Simulation summary

1. Ba₂HfSSeTe₂ [No. 71], biaxially strained by +1.6% in the (010) plane, cell otherwise fixed: M11 theoretical min. direct gap 5.464 eV
2. Mo₂SiTaW₂ [No. 139]: PET-OMat-S (machine-learned potential) formation enthalpy -0.01 eV per atom
3. ordered Fe₂In₀.₅Ga₀.₅N [No. 187]: HSE06 hybrid DFT (remark: doubtful) volume 13.3 Å³ per atom
4. Ge₂MnSeTe₂ [No. 71]: TM (remark: not the ground state; doubtful: it includes the strain energy of another functional's geometry) formation enthalpy -0.11 eV per atom
5. RbTiBr3 [P63/mmc], -0.8% biaxial strain in the (11-20) plane: PBEsol+DMFT theoretical band gap 0.00 eV
6. EuZn [Pnma]: r2SCAN meta-GGA (remark: doubtful: it relaxed to a cell whose proportions differ from the given one's by over 8%) volume 27.7 Å³ per atom [experiment: EuZn (Pm-3m): volume 27.61 Å³/atom (diffraction)]
7. K₄Au₄SnPb intermetallic [No. 5]: r2SCAN meta-GGA formation enthalpy -0.36 eV per atom
8. rock-salt ZnTe [Fm-3m]: DFT (PBEsol) volume 22.5 Å³ per atom [experiment: ZnTe (F-43m): volume 28.22 Å³/atom (diffraction)]
9. ordered Mg₀.₂Cd₀.₄Hg₀.₄Te [No. 12], at 4 gigapascals: OFR2 theoretical band gap 0.00 eV
10. Br₄C₆O₆Ru₂ [No. 12], at 4 gigapascals: HSE06+D3 theoretical band gap 3.43 eV
11. Cd₅S₂Te₄Zn [No. 156]: PET-MAD-S 1.6 (machine-learned potential) (remark: without LO-TO splitting) highest-frequency Γ mode without LO–TO splitting 296 cm-1
12. Li₃MgO (lithium magnesium oxide) [No. 221]: MACE-MPA-0 (machine-learned potential) formation enthalpy -0.88 eV per atom
13. C₁₆H₆Cl₂N₄ [No. 14], at 1.5 gigapascals: rVV10 electron effective mass 1.92 m_0
14. VNbWRu₃ intermetallic [No. 99]: HSE06 hybrid DFT electronic density of states near the Fermi level (within about 0.2 eV) 0.555 states/eV per atom
15. lithium niobate-type FeO₃Ti: DFT-LDA formation enthalpy -2.52 eV per atom [experiment: FeO3Ti (ilmenite, R-3): formation enthalpy -288.5 kcal/mol]
16. TiNbO₄ (titanium niobium oxide) [No. 119], +4.5% [100]/[001] shear strain: SCAN electronic density of states near the Fermi level (within about 0.2 eV) 0.359 states/eV per atom, spin polarization ratio near the Fermi energy 76.72 %, maximum local spin moment 0.516 Bohr magnetons
17. Nb₆MnMg intermetallic [No. 200], uniaxially strained by -2.4% along [111]: r2SCAN meta-GGA a-axis length 5.155 Å, mass density 7.723 g/cc, average nearest-neighbor distance 2.570 Å, smallest first-neighbour distance of manganese 2.807 Å, longest Mn bond length in the first coordination shell 2.912 Å, average lateral strain 1.106 %
18. ordered MgSe₀.₁₂₅Te₀.₈₇₅ [No. 42], +0.75% biaxial strain parallel to (100): DFT (PBEsol) electron effective mass 0.17 m_0
19. GaBr₂ (gallium bromide) [No. 8]: r2SCAN+rVV10 shortest interatomic distance involving Ga 2.327 Å
20. C₁₀H₁₂Cl₂AgN₄O₂ [No. 2]: GAM (remark: doubtful: it includes the strain energy of another functional's geometry) formation enthalpy -0.19 eV per atom
21. CuF₆Si [No. 163]: mBEEF theoretical band gap 0.00 eV
22. Fe4CoIn2 [R-3m]: PBEsol+SOC net spin moment 1.44 μB per atom
23. CdGeAs2 [Ama2]: HSE06 hybrid DFT (remark: doubtful: it includes the strain energy of another functional's geometry) formation enthalpy -0.08 eV per atom [experiment: CdGeAs2 (I-42d): formation enthalpy -64.8 kJ/mol]
24. Ag₂CdS₃SiTe [No. 7]: r2SCAN meta-GGA theoretical band gap 1.58 eV
25. ordered MgSi₀.₅Ge₀.₅O₃ [No. 12]: HSE06 hybrid DFT theoretical band gap 5.73 eV
26. InGaMgO₄ (indium gallium magnesium oxide) [No. 160], -0.8% biaxial strain parallel to (0001): DFT (PBEsol) (remark: doubtful) harmonic mean of the directional hole effective masses 2.736 m_0
27. B₂GaLaO₆ [No. 148]: HSE06 hybrid DFT (remark: doubtful) harmonic mean of the directional hole effective masses 2.970 m_0
28. CaZn7O8 [P3m1]: CAM-B3LYP theoretical min. direct gap 5.838 eV
29. Hf3ZrP4 [P3m1]: PET-OMAD-S (machine-learned potential) formation enthalpy -1.40 eV per atom
30. ordered Cu₄Sn₀.₅Ge₀.₅ [No. 89], uniaxially strained by -0.5% along [110]: DFT-LDA theoretical band gap 0.00 eV
31. Nb2AlSn3 [Fdd2]: DFT (PBEsol) electronic density of states near the Fermi level (within about 0.4 eV) 0.541 states/eV per atom
32. AuGeInS₄ [No. 82]: HSE06 hybrid DFT theoretical min. direct gap 2.128 eV